Relaxed structures from a DFT study of interstitial Au in As2Se3 (C2/m)

They can include metastable forms and reference structures, such as a clean host or a free molecule. Learned potentials proposed many of the starting structures, and made any amorphous part.

A periodic cell (As20AuSe30, charge +3, net moment 2 μB), relaxed in r2SCAN+rVV10:
51
Lattice="-0.8078 0 9.4708 6.8407 -9.333 0.0162 6.8407 9.333 0.0162" pbc="T T T"
Au 6.841 -3.733 0.021
Se 4.932 -5.583 0.297
Se 4.933 -1.887 0.299
Se 11.899 0.093 0.327
Se 5.057 1.776 0.311
Se 5.16 5.6 0.341
As 2.567 -1.872 1.305
As 2.713 1.809 1.333
As 9.408 3.739 1.321
As 9.758 -3.733 1.418
As 9.556 0.057 1.35
Se 7.073 -7.417 2.659
Se 7.074 -0.052 2.657
Se 7.015 3.696 2.689
Se 7.017 7.504 2.688
Se 7.103 -3.734 2.765
Se 3.329 -3.731 3.122
Se 3.372 -0.009 3.158
Se 10.212 1.876 3.176
Se 10.34 -1.855 3.277
Se 3.499 3.719 3.258
As 1.113 0.034 4.034
As 7.951 1.83 4.047
As 8.089 -5.636 4.084
As 8.088 -1.833 4.084
As 7.965 5.598 4.075
As 4.788 -5.633 5.424
As 4.786 -1.832 5.424
As 4.907 5.601 5.431
As 11.764 0.036 5.474
As 4.921 1.831 5.457
Se 2.535 -1.853 6.233
Se 9.377 3.722 6.247
Se 9.503 -0.009 6.347
Se 2.661 1.874 6.331
Se 9.543 -3.734 6.383
Se 5.77 -3.732 6.745
Se 5.802 -7.415 6.848
Se 5.803 -0.051 6.848
Se 5.858 3.695 6.816
Se 5.86 7.503 6.815
As 3.118 -3.733 8.087
As 10.309 -1.872 8.199
As 3.321 0.057 8.155
As 10.161 1.809 8.171
As 3.469 3.74 8.183
Se 7.944 -5.579 9.209
Se 7.944 -1.885 9.208
Se 0.975 0.091 9.176
Se 7.818 1.771 9.195
Se 7.715 5.598 9.164

A periodic cell (As20AuSe30, charge +1), relaxed in r2SCAN+rVV10 with forces of up to 0.19 eV/Å left:
51
Lattice="-0.8078 0 9.4708 6.8407 -9.333 0.0162 6.8407 9.333 0.0162" pbc="T T T"
Se 4.924 -5.643 0.211
Se 5.062 -1.918 0.233
Se 11.746 0.071 0.387
Se 5.103 1.803 0.367
Se 5.035 5.635 0.362
As 9.483 -3.808 1.309
As 2.698 -1.828 1.289
As 2.804 1.833 1.335
As 9.459 3.77 1.317
As 9.45 0.021 1.386
Se 6.935 -4.574 2.231
Au 6.572 -2.181 2.345
Se 7.135 7.531 2.706
Se 7.152 -7.581 2.846
Se 7.152 3.824 2.855
Se 6.999 0.176 3.012
Se 3.491 -3.739 3.149
Se 10.379 1.909 3.138
Se 3.539 -0.025 3.224
Se 10.187 -1.837 3.257
Se 3.494 3.703 3.275
As 8.061 -5.664 4.103
As 1.299 -0.069 4.147
As 8.118 5.723 4.101
As 8.065 -1.551 4.323
As 8.345 2.196 4.354
As 4.869 1.87 5.347
As 4.881 -5.633 5.385
As 4.779 -1.878 5.407
As 11.636 -0.013 5.392
As 4.87 5.597 5.36
Se 9.382 3.748 6.156
Se 2.565 -1.834 6.296
Se 9.354 0 6.269
Se 2.647 1.915 6.333
Se 9.515 -3.769 6.384
Se 5.944 3.742 6.629
Se 5.807 7.51 6.714
Se 5.736 -7.497 6.784
Se 5.748 -3.817 6.779
Se 5.79 -0.019 6.763
As 3.365 0.127 8.097
As 3.312 -3.731 8.207
As 10.196 -1.925 8.237
As 10.051 1.832 8.2
As 3.499 3.763 8.169
Se 8.044 -5.638 9.105
Se 7.861 -1.957 9.187
Se 1.053 0.041 9.183
Se 7.751 1.85 9.213
Se 7.808 5.669 9.216

A periodic cell (As20AuSe30, charge -1), relaxed in r2SCAN+rVV10:
51
Lattice="-0.8078 0 9.4708 6.8407 -9.333 0.0162 6.8407 9.333 0.0162" pbc="T T T"
Se 5.12 -1.893 0.078
Se 4.997 -5.541 0.193
Se 11.898 0.072 0.256
Se 4.997 1.772 0.311
Se 4.966 5.44 0.28
As 2.683 1.872 1.287
As 9.51 3.718 1.26
As 9.599 -3.714 1.351
As 2.692 -1.933 1.388
As 9.627 -0.08 1.391
Se 6.881 -3.775 2.675
Se 10.879 -1.897 2.706
Se 7.183 -0.145 2.738
Se 7.096 -7.522 2.793
Se 7.158 3.614 2.801
Se 7.374 7.462 2.77
Se 3.409 3.774 3.125
Se 3.601 -3.792 3.236
Se 3.619 0.011 3.266
Se 10.393 1.779 3.342
As 7.973 -5.652 4.037
As 8.133 1.783 4.163
As 8.171 5.5 4.21
As 7.419 -2.051 4.261
As 1.448 -0.013 4.267
Au 9.847 -2.82 4.744
As 4.574 -5.628 5.202
As 5.435 5.744 5.21
As 4.686 -1.799 5.264
As 4.726 1.91 5.315
As 11.718 0.016 5.448
Se 2.464 1.916 6.132
Se 2.41 -1.847 6.211
Se 9.237 3.683 6.208
Se 9.444 -0.081 6.343
Se 5.758 -7.447 6.68
Se 5.479 -3.763 6.711
Se 5.702 0.077 6.672
Se 5.676 3.839 6.735
Se 8.816 -3.743 6.783
Se 5.976 7.469 6.792
As 3.321 -3.705 8.075
As 10.099 -1.919 8.135
As 3.228 3.777 8.08
As 3.332 -0.021 8.22
As 10.166 1.829 8.19
Se 7.8 -5.71 9.23
Se 7.89 -1.744 9.191
Se 7.851 1.92 9.163
Se 1.012 -0.095 9.261
Se 7.729 5.587 9.401

A periodic cell (As20AuSe30, net moment 1 μB), relaxed in r2SCAN+rVV10:
51
Lattice="-0.8078 0 9.4708 6.8407 -9.333 0.0162 6.8407 9.333 0.0162" pbc="T T T"
Se 5.07 -1.883 0.126
Se 5.006 -5.535 0.176
Se 11.885 0.078 0.279
Se 4.993 1.786 0.31
Se 4.968 5.442 0.294
As 9.59 -3.717 1.345
As 2.683 1.874 1.308
As 9.536 3.716 1.268
As 2.696 -1.927 1.382
As 9.613 -0.056 1.362
Se 6.902 -3.78 2.638
Se 10.845 -1.881 2.694
Se 7.19 -0.135 2.729
Se 7.082 -7.524 2.757
Se 7.159 3.63 2.802
Se 7.318 7.448 2.769
Se 3.376 3.776 3.136
Se 3.609 -3.793 3.235
Se 3.607 0.011 3.25
Se 10.378 1.769 3.342
As 7.945 -5.656 4.03
As 7.414 -2.041 4.216
As 1.413 -0.009 4.237
As 8.125 1.799 4.169
As 8.196 5.512 4.184
Au 9.846 -2.82 4.744
As 4.605 -5.629 5.227
As 4.66 -1.815 5.291
As 4.735 1.895 5.307
As 5.437 5.735 5.254
As 11.746 0.022 5.453
Se 2.482 1.926 6.133
Se 2.404 -1.845 6.216
Se 9.248 3.683 6.224
Se 9.477 -0.082 6.335
Se 5.77 -7.445 6.716
Se 5.535 -3.75 6.71
Se 5.698 0.06 6.67
Se 5.664 3.83 6.744
Se 8.85 -3.757 6.795
Se 5.954 7.474 6.828
As 3.317 -3.71 8.082
As 10.11 -1.919 8.142
As 3.242 3.752 8.11
As 3.312 -0.019 8.21
As 10.166 1.825 8.167
Se 7.811 -5.716 9.208
Se 7.889 -1.746 9.178
Se 7.858 1.909 9.164
Se 1.007 -0.104 9.28
Se 7.781 5.576 9.354

A periodic cell (As20AuSe30, charge +2, net moment 1 μB), relaxed in r2SCAN+rVV10 with forces of up to 0.12 eV/Å left:
51
Lattice="-0.8078 0 9.4708 6.8407 -9.333 0.0162 6.8407 9.333 0.0162" pbc="T T T"
Se 5.133 -5.629 0.244
Se 5.134 -1.839 0.246
Se 11.823 -0.03 0.349
Se 4.983 1.902 0.34
Se 4.987 5.599 0.463
As 9.385 -3.733 1.239
As 2.839 -1.86 1.257
As 9.487 0.009 1.311
As 2.647 1.855 1.298
As 9.677 3.732 1.266
Se 6.919 -3.734 2.554
Se 6.958 -7.522 2.681
Se 6.964 0.055 2.688
Se 7.248 3.776 2.717
Se 7.247 7.426 2.713
Au 5.232 5.599 3.144
Se 3.659 -3.733 3.215
Se 10.063 -1.844 3.19
Se 3.22 3.708 3.173
Se 3.429 0.111 3.28
Se 10.271 1.754 3.299
As 7.78 -5.578 3.996
As 7.785 -1.896 3.999
As 1.171 0.034 4.089
As 8.015 1.829 4.111
As 8.336 5.599 4.167
As 4.827 -5.616 5.366
As 4.833 -1.846 5.368
As 11.674 0.003 5.413
As 4.847 1.869 5.408
As 4.909 5.598 5.639
Se 9.449 -3.734 6.236
Se 2.618 -1.856 6.304
Se 9.452 3.729 6.315
Se 9.445 -0.068 6.367
Se 2.612 1.933 6.351
Se 5.813 -7.5 6.743
Se 5.804 -3.733 6.716
Se 5.817 0.032 6.753
Se 5.86 7.497 6.847
Se 5.867 3.703 6.853
As 3.438 -3.733 8.114
As 10.136 -1.819 8.194
As 3.385 0.014 8.165
As 10.224 1.856 8.175
As 3.295 3.684 8.181
Se 7.809 -5.628 9.122
Se 7.808 -1.841 9.12
Se 1.04 -0.094 9.157
Se 7.88 1.959 9.174
Se 7.958 5.6 9.26

A periodic cell (As20AuSe30, charge +3), relaxed in r2SCAN+rVV10 with forces of up to 0.18 eV/Å left:
51
Lattice="-0.8078 0 9.4708 6.8407 -9.333 0.0162 6.8407 9.333 0.0162" pbc="T T T"
Se 5.037 -5.642 0.322
Se 5.043 -1.873 0.301
Se 4.987 1.885 0.288
Se 11.787 0.002 0.437
Se 4.94 5.593 0.388
As 9.439 -3.724 1.295
As 2.716 -1.973 1.35
As 2.718 2.009 1.287
As 9.496 -0.082 1.437
As 9.559 3.629 1.365
Se 7.047 -7.521 2.844
Se 7.011 -3.775 2.825
Se 7.161 3.686 2.835
Se 7.164 7.501 2.847
Se 7.047 0.03 2.893
Se 3.398 3.653 3.073
Se 3.503 -3.688 3.173
Se 10.237 -1.919 3.194
Se 3.583 0.013 3.365
Se 10.369 1.836 3.412
As 7.991 -5.626 4.155
As 8.023 -1.923 4.181
As 1.246 0.011 4.209
As 8.118 5.587 4.168
As 8.026 1.836 4.284
As 4.495 1.5 5.139
As 11.373 0.319 5.262
As 4.667 -5.449 5.363
As 4.924 -1.95 5.445
As 4.831 5.364 5.376
Se 9.48 -3.77 6.227
Se 2.675 -1.908 6.275
Se 2.456 1.831 6.322
Se 9.281 0.023 6.355
Se 9.314 3.78 6.4
Se 5.651 -7.297 6.589
Se 5.683 -0.025 6.778
Se 5.783 3.656 6.807
Se 5.758 -3.784 6.913
Se 6.528 8.45 7.16
Au 6.279 6.037 7.365
As 3.314 -0.103 8.145
As 3.352 3.693 8.117
As 3.451 -3.774 8.196
As 10.095 1.89 8.195
As 10.288 -1.817 8.319
Se 7.942 -1.809 9.131
Se 0.784 -0.201 9.149
Se 7.816 -5.643 9.183
Se 7.818 1.9 9.25
Se 7.86 5.552 9.397

A periodic cell (As20AuSe30, charge +2, net moment 1 μB), relaxed in r2SCAN+rVV10 with forces of up to 0.11 eV/Å left:
51
Lattice="-0.8078 0 9.4708 6.8407 -9.333 0.0162 6.8407 9.333 0.0162" pbc="T T T"
Au 6.841 -3.733 0.02
Se 4.945 -5.584 0.285
Se 4.949 -1.886 0.286
Se 11.888 0.088 0.331
Se 5.045 1.783 0.32
Se 5.14 5.599 0.372
As 2.581 -1.879 1.285
As 9.422 3.745 1.302
As 9.731 -3.733 1.448
As 9.554 0.061 1.372
As 2.709 1.804 1.354
Se 7.072 -7.421 2.675
Se 7.075 -0.047 2.676
Se 7.006 3.701 2.689
Se 7.009 7.496 2.686
Se 7.109 -3.734 2.847
Se 3.343 -3.732 3.127
Se 3.365 -0.014 3.159
Se 10.209 1.882 3.18
Se 10.344 -1.85 3.3
Se 3.499 3.713 3.28
As 1.11 0.021 4.03
As 7.952 1.844 4.047
As 8.088 -5.64 4.126
As 8.092 -1.828 4.127
As 7.973 5.597 4.063
As 4.783 -5.637 5.379
As 4.787 -1.828 5.38
As 4.899 5.601 5.441
As 11.763 0.022 5.472
As 4.925 1.845 5.459
Se 2.535 -1.846 6.21
Se 9.372 3.716 6.225
Se 9.509 -0.016 6.345
Se 2.67 1.879 6.332
Se 9.531 -3.734 6.379
Se 5.767 -3.732 6.661
Se 5.799 -7.42 6.827
Se 5.803 -0.046 6.831
Se 5.864 3.702 6.82
Se 5.866 7.497 6.815
As 3.146 -3.733 8.055
As 3.325 0.062 8.137
As 10.294 -1.881 8.221
As 10.164 1.805 8.15
As 3.454 3.747 8.204
Se 7.738 5.598 9.135
Se 7.926 -5.58 9.222
Se 7.929 -1.882 9.222
Se 0.988 0.084 9.169
Se 7.83 1.776 9.19

A periodic cell (As20AuSe30, charge +2, net moment 1 μB), relaxed in r2SCAN+rVV10 with forces of up to 0.16 eV/Å left:
51
Lattice="-0.8078 0 9.4708 6.8407 -9.333 0.0162 6.8407 9.333 0.0162" pbc="T T T"
Se 4.991 -5.593 0.349
Se 4.992 -1.901 0.286
Se 11.843 0.008 0.303
Se 5.097 1.834 0.342
Se 5.105 5.599 0.351
As 2.635 -1.783 1.343
As 9.476 -0.103 1.314
As 9.601 -3.786 1.383
As 2.754 1.894 1.357
As 9.871 3.737 1.652
Se 7.11 -7.441 2.682
Se 7.113 -3.768 2.675
Se 7.063 -0.025 2.718
Se 7.069 7.465 2.742
Se 7.017 3.721 2.897
Se 3.446 -3.713 3.214
Se 10.283 1.833 3.186
Se 10.268 -1.867 3.297
Se 3.428 -0.014 3.27
Se 3.482 3.723 3.274
As 8.046 -5.606 4.092
As 7.987 -1.897 4.067
As 1.152 0.018 4.061
As 8.019 1.865 4.165
As 8.027 5.572 4.196
As 4.887 -1.925 5.381
As 11.802 0.035 5.406
As 4.807 1.831 5.402
As 4.81 5.621 5.388
As 4.854 -5.611 5.484
Se 2.645 -1.863 6.246
Se 9.545 -0.027 6.245
Se 9.395 3.711 6.214
Se 9.477 -3.783 6.391
Se 2.619 1.9 6.37
Se 5.821 -0.055 6.688
Se 5.857 7.485 6.703
Se 5.788 -3.756 6.836
Se 5.867 3.718 6.778
Se 5.806 -7.461 6.852
As 3.229 -3.611 8.124
As 10.076 1.689 8.096
As 3.411 0.027 8.235
As 3.415 3.717 8.168
As 10.278 -1.938 8.259
Se 7.668 1.278 8.842
Se 7.669 6.105 8.899
Se 7.95 -5.608 9.216
Se 7.912 -1.984 9.227
Se 1.053 0.078 9.225
Au 7.372 3.685 9.179

A periodic cell (As20AuSe30, charge +1), relaxed in r2SCAN+rVV10 with forces of up to 0.13 eV/Å left:
51
Lattice="-0.8078 0 9.4708 6.8407 -9.333 0.0162 6.8407 9.333 0.0162" pbc="T T T"
Se 4.989 1.796 0.233
Se 4.949 -5.589 0.331
Se 5.081 5.532 0.349
Se 4.887 -1.897 0.376
Se 11.915 0.015 0.382
As 9.621 -3.718 1.268
As 2.601 -1.867 1.349
As 9.58 -0.029 1.276
As 2.614 1.807 1.279
As 9.46 3.753 1.286
Se 7.017 -0.109 2.398
Se 7.085 -3.821 2.701
Se 6.953 3.746 2.68
Se 7.086 -7.413 2.791
Se 7.015 7.46 2.877
Se 3.413 -3.761 3.146
Se 3.41 -0.042 3.147
Se 10.231 -1.853 3.209
Se 10.235 1.828 3.229
Se 3.525 3.781 3.271
As 7.915 1.804 3.691
As 7.955 -1.871 3.947
As 8.065 -5.58 4.144
As 1.214 -0.007 4.127
As 8.1 5.649 4.201
As 4.673 2.257 5.086
As 4.84 -5.694 5.393
As 4.777 5.788 5.373
As 4.813 -1.969 5.453
As 11.784 0.036 5.48
Au 6.922 0.959 5.757
Se 2.508 -1.964 6.18
Se 9.405 -3.664 6.339
Se 2.624 1.879 6.252
Se 9.428 3.645 6.31
Se 9.522 -0.065 6.399
Se 5.764 3.885 6.592
Se 5.769 -3.863 6.727
Se 5.861 -7.459 6.81
Se 5.893 7.52 6.796
Se 5.756 -0.566 7.222
As 3.244 -3.829 8.136
As 3.322 3.73 8.118
As 10.302 -1.859 8.224
As 3.321 -0.017 8.226
As 10.187 1.834 8.211
Se 7.871 -5.598 9.13
Se 7.856 1.811 9.11
Se 7.788 5.534 9.14
Se 7.964 -1.922 9.192
Se 0.891 0.023 9.258

A periodic cell (As20AuSe30, charge +1), relaxed in r2SCAN+rVV10 with forces of up to 0.12 eV/Å left:
51
Lattice="-0.8078 0 9.4708 6.8407 -9.333 0.0162 6.8407 9.333 0.0162" pbc="T T T"
Se 5.071 -5.518 0.26
Se 4.922 -1.788 0.288
Se 11.958 0.056 0.347
Se 4.915 1.851 0.415
Se 5.03 5.52 0.375
As 9.623 -0.023 1.218
As 9.586 3.803 1.192
As 2.592 -1.918 1.284
As 2.609 1.818 1.345
As 9.46 -3.751 1.46
Se 6.987 -3.347 2.481
Se 7.112 0.21 2.66
Se 7.077 3.713 2.73
Se 6.993 7.366 2.657
Se 7.043 -7.577 2.91
Se 3.39 -3.67 3.107
Se 3.375 -0.061 3.118
Se 10.277 -1.836 3.219
Se 3.471 3.716 3.208
Se 10.369 1.839 3.36
As 7.981 -1.697 3.968
As 1.162 -0.194 4.067
As 8.009 1.931 4.12
As 8.003 5.578 4.054
As 8.294 -6.05 4.418
Au 6.443 -4.278 4.757
As 4.573 -6.046 5.082
As 11.706 -0.192 5.436
As 4.858 1.932 5.385
As 4.885 -1.698 5.533
As 4.869 5.579 5.451
Se 2.5 1.844 6.146
Se 2.59 -1.836 6.284
Se 9.397 3.717 6.293
Se 9.481 -3.669 6.396
Se 9.494 -0.063 6.388
Se 5.825 -7.574 6.591
Se 5.757 0.206 6.84
Se 5.797 3.714 6.773
Se 5.879 7.369 6.845
Se 5.88 -3.347 7.023
As 3.41 -3.754 8.042
As 10.278 -1.92 8.219
As 10.261 1.816 8.156
As 3.245 -0.026 8.279
As 3.287 3.801 8.311
Se 7.955 1.85 9.086
Se 7.84 5.518 9.131
Se 7.801 -5.52 9.242
Se 7.948 -1.79 9.212
Se 0.911 0.051 9.156

A periodic cell (As20AuSe30, net moment 1 μB), relaxed in r2SCAN+rVV10 with forces of up to 0.13 eV/Å left:
51
Lattice="-0.8078 0 9.4708 6.8407 -9.333 0.0162 6.8407 9.333 0.0162" pbc="T T T"
Se 12.115 0.029 0.066
Se 5.102 -5.525 0.252
Se 5.1 5.576 0.259
Se 4.965 -1.825 0.379
Se 4.966 1.874 0.385
As 9.894 0.027 1.113
As 9.64 -3.781 1.239
As 9.641 3.825 1.238
As 2.6 -1.784 1.346
As 2.599 1.836 1.34
Se 6.849 -7.392 2.617
Se 6.855 7.442 2.626
Se 7.17 -3.651 2.803
Se 7.599 0.019 2.776
Se 7.179 3.703 2.804
Se 3.407 -3.59 3.206
Se 2.904 0.029 3.17
Au 5.277 0.031 3.231
Se 3.395 3.641 3.203
Se 10.546 -1.909 3.362
Se 10.545 1.952 3.355
As 7.987 -5.602 4.049
As 0.261 0.026 4.122
As 8.005 5.647 4.058
As 8.314 -1.922 4.262
As 8.316 1.967 4.258
As 11.495 0.018 5.106
As 4.842 -5.515 5.316
As 4.85 5.566 5.32
As 4.944 -1.815 5.529
As 4.955 1.862 5.534
Se 9.449 -3.773 6.261
Se 2.648 -1.787 6.297
Se 2.658 1.841 6.295
Se 9.442 3.821 6.253
Se 9.247 0.022 6.407
Se 5.769 -7.409 6.584
Se 5.779 7.46 6.579
Se 5.843 -3.699 6.852
Se 5.853 3.749 6.86
Se 5.845 0.022 6.958
As 10.288 -1.87 7.996
As 10.3 1.913 7.998
As 3.396 -3.625 8.187
As 3.307 0.023 8.167
As 3.404 3.673 8.188
Se 7.884 -5.463 9.135
Se 0.979 0.022 9.092
Se 7.88 5.511 9.141
Se 8.008 -1.795 9.217
Se 8.005 1.842 9.228

A periodic cell (As20AuSe30, net moment 1 μB), relaxed in r2SCAN+rVV10 with forces of up to 0.15 eV/Å left:
51
Lattice="-0.8078 0 9.4708 6.8407 -9.333 0.0162 6.8407 9.333 0.0162" pbc="T T T"
Se 5.027 -5.612 0.209
Se 11.776 0.007 0.195
Se 5.049 -1.875 0.404
Se 4.897 5.663 0.423
Se 4.953 1.928 0.45
As 9.497 0.05 1.271
As 2.582 1.809 1.338
As 9.56 3.768 1.267
As 9.445 -3.701 1.405
As 2.763 -1.878 1.392
Se 6.847 -8.404 2.283
Au 6.435 -5.981 2.259
Se 7.083 0.154 2.736
Se 7.084 3.794 2.746
Se 6.936 -3.473 2.885
Se 7.105 7.35 2.892
Se 10.267 -1.808 3.188
Se 10.32 1.878 3.219
Se 3.51 -3.704 3.252
Se 3.432 0.009 3.272
Se 3.194 3.772 3.261
As 1.165 -0.075 4.133
As 8.088 1.988 4.088
As 7.842 -5.281 4.201
As 8.086 -1.556 4.15
As 8.112 5.507 4.181
As 4.775 -5.565 5.439
As 4.87 -1.797 5.399
As 11.642 -0.017 5.423
As 4.876 1.925 5.427
As 4.758 5.602 5.434
Se 9.339 -3.736 6.345
Se 9.372 0.001 6.269
Se 9.391 3.796 6.312
Se 2.631 -1.772 6.364
Se 2.647 1.882 6.38
Se 5.91 0.081 6.691
Se 5.735 -7.483 6.77
Se 5.772 -3.659 6.784
Se 5.789 3.794 6.778
Se 5.713 7.45 6.794
As 3.356 -3.555 8.138
As 10.134 1.809 8.09
As 10.048 -1.916 8.166
As 3.415 0.102 8.195
As 3.3 3.731 8.265
Se 1.136 -0.005 9.101
Se 7.821 -5.623 9.203
Se 7.755 -1.837 9.19
Se 7.82 1.948 9.193
Se 7.885 5.645 9.218

A periodic cell (As20AuSe30, charge +1), relaxed in r2SCAN+rVV10 with forces of up to 0.20 eV/Å left:
51
Lattice="-0.8078 0 9.4708 6.8407 -9.333 0.0162 6.8407 9.333 0.0162" pbc="T T T"
Se 4.982 -5.637 0.346
Se 5.065 -1.931 0.329
Se 5.118 1.878 0.336
Se 5.011 5.68 0.362
Se 11.683 0.033 0.454
As 9.519 -3.677 1.329
As 2.722 -1.867 1.332
As 9.391 -0.027 1.371
As 2.815 1.9 1.365
As 9.514 3.604 1.439
Se 7.142 -7.438 2.768
Se 7.067 -3.774 2.829
Se 7.083 3.749 2.776
Se 7.129 7.545 2.774
Se 6.933 -0.01 2.903
Se 3.472 -3.771 3.237
Se 10.202 -1.829 3.179
Se 10.225 1.814 3.207
Se 3.52 3.738 3.276
Se 3.499 -0.012 3.383
As 8.098 5.605 4.14
As 8.083 -5.584 4.172
As 8.004 -1.863 4.18
As 1.165 0.029 4.155
As 7.995 1.865 4.183
As 4.529 1.543 5.209
As 4.814 5.291 5.236
As 4.738 -5.53 5.382
As 4.754 -1.985 5.443
As 11.666 0.064 5.457
Se 9.528 -3.758 6.306
Se 9.393 0.028 6.277
Se 9.34 3.753 6.326
Se 2.538 -1.865 6.37
Se 2.488 1.825 6.405
Se 5.876 3.554 6.535
Se 5.732 -7.352 6.699
Se 5.717 -0.088 6.7
Se 5.742 -3.796 6.834
Au 6.301 5.913 7.211
Se 5.961 8.312 7.304
As 3.336 -3.77 8.24
As 10.23 -1.792 8.244
As 3.405 -0.035 8.237
As 10.08 1.897 8.2
As 3.422 3.717 8.178
Se 7.967 -5.67 9.184
Se 7.852 -1.903 9.17
Se 7.781 1.927 9.169
Se 1.1 0.039 9.333
Se 7.816 5.65 9.311

A periodic cell (As20AuSe30, net moment 1 μB), relaxed in r2SCAN+rVV10 with forces of up to 0.14 eV/Å left:
51
Lattice="-0.8078 0 9.4708 6.8407 -9.333 0.0162 6.8407 9.333 0.0162" pbc="T T T"
Se 5.047 1.787 0.312
Se 4.911 -5.614 0.354
Se 4.903 -1.936 0.384
Se 11.883 0.039 0.381
Se 5.106 5.566 0.382
As 9.657 -3.771 1.307
As 2.625 -1.832 1.336
As 9.545 -0.065 1.309
As 2.705 1.808 1.252
As 9.432 3.799 1.316
Se 6.986 -0.336 2.389
Se 7.06 -7.427 2.743
Se 7.08 -3.893 2.699
Se 6.897 4.016 2.659
Se 6.963 7.566 2.796
Se 3.345 -3.717 3.176
Se 10.225 -1.901 3.24
Se 3.401 -0.034 3.163
Se 10.129 1.825 3.264
Se 3.519 3.76 3.251
As 7.776 1.779 3.557
As 7.92 -1.946 3.956
As 8.068 -5.645 4.104
As 1.156 0.044 4.062
As 7.939 5.684 4.095
As 4.828 2.285 5.159
As 4.76 -5.676 5.373
As 11.67 0.062 5.428
As 4.836 5.789 5.396
As 4.874 -1.947 5.514
Au 7.004 0.959 5.742
Se 2.586 -1.919 6.274
Se 2.772 1.854 6.29
Se 9.363 3.684 6.303
Se 9.469 -3.703 6.373
Se 9.43 -0.099 6.414
Se 5.868 3.919 6.644
Se 5.792 -7.456 6.746
Se 5.772 -3.894 6.727
Se 5.879 7.582 6.746
Se 5.863 -0.581 7.273
As 3.219 -3.819 8.102
As 3.397 3.718 8.114
As 3.407 -0.06 8.209
As 10.289 -1.882 8.26
As 10.137 1.853 8.251
Se 7.947 -5.621 9.089
Se 7.786 5.557 9.113
Se 7.984 -1.963 9.201
Se 0.975 0.04 9.2
Se 7.817 1.806 9.173

A periodic cell (As20AuSe30, charge +2, net moment 1 μB), relaxed in r2SCAN+rVV10 with forces of up to 0.18 eV/Å left:
51
Lattice="-0.8078 0 9.4708 6.8407 -9.333 0.0162 6.8407 9.333 0.0162" pbc="T T T"
Se 4.998 -5.637 0.334
Se 5.047 -1.903 0.309
Se 5.097 1.889 0.323
Se 11.743 0.056 0.417
Se 5.012 5.641 0.365
As 9.524 -3.686 1.331
As 2.675 -1.885 1.327
As 9.449 -0.035 1.358
As 2.814 1.937 1.366
As 9.546 3.584 1.442
Se 7.151 -7.433 2.771
Se 7.053 -3.76 2.794
Se 6.976 0.001 2.818
Se 7.084 3.733 2.782
Se 7.145 7.547 2.794
Se 3.455 -3.761 3.221
Se 10.219 -1.829 3.214
Se 10.219 1.823 3.205
Se 3.486 3.741 3.278
Se 3.499 -0.026 3.391
As 7.987 -1.854 4.142
As 8.041 -5.562 4.173
As 1.164 0.041 4.183
As 7.974 1.859 4.171
As 8.095 5.583 4.154
As 4.477 1.511 5.147
As 4.806 5.3 5.281
As 4.741 -5.517 5.375
As 4.769 -1.973 5.446
As 11.701 0.082 5.475
Se 9.502 -3.722 6.313
Se 9.419 0.005 6.297
Se 9.345 3.752 6.318
Se 2.541 -1.874 6.366
Se 2.463 1.846 6.377
Se 5.802 3.543 6.633
Se 5.743 -7.314 6.707
Se 5.691 -0.078 6.697
Se 5.724 -3.787 6.866
Au 6.302 5.906 7.254
Se 6.059 8.32 7.256
As 3.364 -3.771 8.24
As 3.379 -0.053 8.202
As 10.102 1.873 8.158
As 3.407 3.686 8.162
As 10.255 -1.817 8.254
Se 7.917 -5.671 9.241
Se 7.892 -1.918 9.15
Se 7.809 1.886 9.198
Se 1.06 0.074 9.36
Se 7.819 5.638 9.352

A periodic cell (As20AuSe30, charge +2, net moment 1 μB), relaxed in r2SCAN+rVV10 with forces of up to 0.14 eV/Å left:
51
Lattice="-0.8078 0 9.4708 6.8407 -9.333 0.0162 6.8407 9.333 0.0162" pbc="T T T"
Au 6.824 7.486 0.026
Se 5.028 -5.671 0.328
Se 11.781 0.014 0.324
Se 5.038 1.948 0.345
Se 4.946 5.62 0.306
Se 5.122 -1.864 0.372
As 9.417 -3.715 1.323
As 9.418 -0.001 1.316
As 2.873 -1.862 1.438
As 2.706 1.931 1.374
As 9.529 3.677 1.382
Se 7.049 -7.502 2.681
Se 6.993 -3.757 2.678
Se 6.991 0.032 2.708
Se 7.066 3.782 2.706
Se 7.104 7.479 2.859
Se 10.167 -1.861 3.168
Se 10.198 1.858 3.189
Se 3.354 3.757 3.189
Se 3.483 -3.745 3.278
Se 3.486 0.025 3.287
As 7.926 -5.615 4.049
As 7.945 -1.858 4.071
As 1.236 0.051 4.127
As 7.948 1.89 4.071
As 8.083 5.573 4.151
As 11.617 0.045 5.411
As 4.789 5.562 5.397
As 4.9 -5.614 5.478
As 4.888 -1.861 5.46
As 4.91 1.898 5.482
Se 9.368 0.012 6.245
Se 9.383 -3.741 6.269
Se 2.653 1.865 6.343
Se 9.478 3.752 6.346
Se 2.671 -1.852 6.364
Se 5.759 7.474 6.679
Se 5.788 -7.501 6.846
Se 5.848 -3.757 6.836
Se 5.853 0.031 6.835
Se 5.809 3.784 6.847
As 9.969 -1.87 8.097
As 3.426 -3.719 8.219
As 3.436 0.005 8.217
As 10.146 1.933 8.169
As 3.318 3.679 8.153
Se 7.827 -5.674 9.203
Se 7.727 -1.868 9.155
Se 1.067 0.007 9.22
Se 7.808 1.947 9.2
Se 7.9 5.62 9.233
